Simulation summary

AuInSeTe in R3m by GGA-PBE => a-axis length 4.533 Å, unit-cell edge length c 21.68 Å, D_calc 6.693 g/cm3, ⟨d_NN⟩ 2.718 Å, minimum first-shell coordination distance d_min of Au 2.650 Å, maximum distance from Au to its first-shell neighbors 2.650 Å
ordered ZnS0.5Se0.5 in P3m1 by GGA-PBE => a-axis length 3.942 Å, unit-cell edge length c 6.475 Å, D_calc 4.607 g/cm3, ⟨d_NN⟩ 2.389 Å, minimum first-shell coordination distance d_min of Zn 2.358 Å, maximum distance from Zn to its first-shell neighbors 2.484 Å
CoPd2Ni3 in C2, -1% uniaxial strain parallel to [001] by GGA-PBEsol => a-axis length 7.749 Å, b 4.510 Å, unit-cell edge length c 4.815 Å, D_calc 10.37 g/cm3, ⟨d_NN⟩ 2.503 Å, minimum first-shell coordination distance d_min of Ni 2.485 Å
ordered MoS0.5Se1.5 in Imm2, +2% equibiaxial strain in (010) by r²SCAN+D3(BJ) => a-axis length 3.335 Å, b 25.50 Å, unit-cell edge length c 5.776 Å, D_calc 6.233 g/cm3, ⟨d_NN⟩ 2.497 Å, minimum first-shell coordination distance d_min of S 2.417 Å
Ti2CO2 in I-4m2, at 8 GPa by GGA-PBE => a-axis length 3.261 Å, unit-cell edge length c 11.11 Å, D_calc 3.926 g/cm3, ⟨d_NN⟩ 1.874 Å, minimum first-shell coordination distance d_min of O 1.836 Å, maximum distance from O to its first-shell neighbors 1.836 Å
tolbachite (copper(II) chloride) by rev-vdW-DF2 => a-axis length 6.815 Å, b 3.323 Å, unit-cell edge length c 6.494 Å, D_calc 3.470 g/cm3, ⟨d_NN⟩ 2.288 Å, lattice angle β of the conventional cell 119.0 deg; vs observed: a = 6.897, b = 3.296, c = 6.816 Å (monoclinic layered, 293 K, x-ray powder diffraction, on the paper's own axes), density = 3.4 g/cm³ (tolbachite)
Pb3ZrTi2O9 in Pmm2 by GGA-PBEsol => a-axis length 3.963 Å, b 11.79 Å, unit-cell edge length c 4.272 Å, D_calc 7.926 g/cm3, ⟨d_NN⟩ 2.021 Å, minimum first-shell coordination distance d_min of Pb 2.481 Å
TiNbN2 in P4/mmm, +1% uniaxial strain along [110] by GGA-PBE => a-axis length 3.082 Å, unit-cell edge length c 4.328 Å, D_calc 6.816 g/cm3, ⟨d_NN⟩ 2.164 Å, minimum first-shell coordination distance d_min of Ti 2.164 Å, maximum distance from Ti to its first-shell neighbors 2.192 Å
W2Si3C5 in P3m1 by GGA-PBEsol => a-axis length 3.085 Å, unit-cell edge length c 13.72 Å, D_calc 7.522 g/cm3, ⟨d_NN⟩ 1.919 Å
MgCu2 in I4/mmm by GGA-PBE => a-axis length 3.122 Å, D_calc 5.813 g/cm3, ⟨d_NN⟩ 2.596 Å; vs observed: MgCu2 (Fd-3m): density = 5.76 g/cm³ (single crystal, 298 K)
Ba2TiSnO6 in Fm-3m, at 3 gigapascals by r²SCAN => a-axis length 8.086 Å, D_calc 6.749 g/cm3, ⟨d_NN⟩ 2.161 Å, minimum first-shell coordination distance d_min of Ba 2.859 Å, maximum distance from Ba to its first-shell neighbors 2.859 Å, dilatation ΔV/V -1.688 %
rutile (titanium dioxide), +2.25% equibiaxial strain in (001) by GGA-PBE => a-axis length 4.751 Å, unit-cell edge length c 2.931 Å, D_calc 4.009 g/cm3, ⟨d_NN⟩ 1.958 Å, minimum first-shell coordination distance d_min of O 1.958 Å, maximum distance from O to its first-shell neighbors 2.061 Å; vs observed: unstrained TiO2 (rutile, P42/mnm): a = 4.594, c = 2.959 Å, density = 4.25 g/cm³ (synthetic)
hcp Re in P63/mmc by GGA-PBE => a-axis length 2.774 Å, unit-cell edge length c 4.481 Å, D_calc 20.71 g/cm3, ⟨d_NN⟩ 2.754 Å; vs observed: a = 2.76 Å (hexagonal), density = 21.04 g/cm³ (hexagonal close-packed)
ScPb2TaO6 in Pmm2 by r²SCAN => a-axis length 4.024 Å, b 8.140 Å, unit-cell edge length c 4.218 Å, D_calc 8.850 g/cm3, ⟨d_NN⟩ 2.050 Å, minimum first-shell coordination distance d_min of Ta 1.851 Å
Sn2Si3 in Imm2, +1% biaxial strain in the (100) plane by GGA-PBEsol => a-axis length 4.095 Å, b 20.98 Å, unit-cell edge length c 5.959 Å, D_calc 4.173 g/cm3, ⟨d_NN⟩ 2.466 Å, minimum first-shell coordination distance d_min of Si 2.360 Å
ordered CdSe0.5Te0.5 in P3m1 by GGA-PBE => a-axis length 4.536 Å, unit-cell edge length c 7.424 Å, D_calc 5.416 g/cm3, ⟨d_NN⟩ 2.734 Å
Eu4BC4 in Pbam by PBE+U => a-axis length 7.466 Å, b 12.64 Å, unit-cell edge length c 4.103 Å
PbSnSSe in Pmm2 by GGA-PBEsol => a-axis length 4.176 Å, b 5.916 Å, unit-cell edge length c 4.276 Å, D_calc 6.868 g/cm3, ⟨d_NN⟩ 2.856 Å, minimum first-shell coordination distance d_min of Se 2.961 Å
ordered Ta0.5Nb0.5W in P2/m, +2% equibiaxial strain in (001) by GGA-PBEsol => a-axis length 2.842 Å, b 4.613 Å, unit-cell edge length c 5.213 Å, D_calc 15.85 g/cm3, ⟨d_NN⟩ 2.730 Å, minimum first-shell coordination distance d_min of W 2.726 Å
Zr2CrB2 in P4/mbm, +3% biaxial strain in the (001) plane by GGA-PBE (remark: not the ground state) => a-axis length 6.394 Å, unit-cell edge length c 3.349 Å, D_calc 6.212 g/cm3, ⟨d_NN⟩ 2.274 Å, minimum first-shell coordination distance d_min of Zr 2.539 Å, maximum distance from Zr to its first-shell neighbors 2.874 Å
TbV2Ir3 in Imma by GGA-PBE => a-axis length 7.679 Å, b 9.508 Å, unit-cell edge length c 5.617 Å
K4PbCTe in R3m by GGA-PBE => a-axis length 5.598 Å, unit-cell edge length c 34.32 Å, D_calc 2.692 g/cm3, ⟨d_NN⟩ 2.992 Å
Ruddlesden–Popper Li2SrNb2O7 in I4/mmm by GGA-PBE => a-axis length 3.978 Å, unit-cell edge length c 18.32 Å, D_calc 4.573 g/cm3, ⟨d_NN⟩ 2.045 Å, minimum first-shell coordination distance d_min of Li 2.074 Å, maximum distance from Li to its first-shell neighbors 2.074 Å; vs observed: a = 3.958, c = 18.011 Å (diffraction)
selenium (Se) in C2/m, at 1 gigapascals by r²SCAN => a-axis length 6.865 Å, b 3.793 Å, unit-cell edge length c 5.192 Å, D_calc 5.824 g/cm3, ⟨d_NN⟩ 2.639 Å, shortest Se–X distance (X any atom) 2.615 Å; vs observed: Se (phase not stated) at ambient pressure: density = 4.79 g/cm³ (given as specific gravity)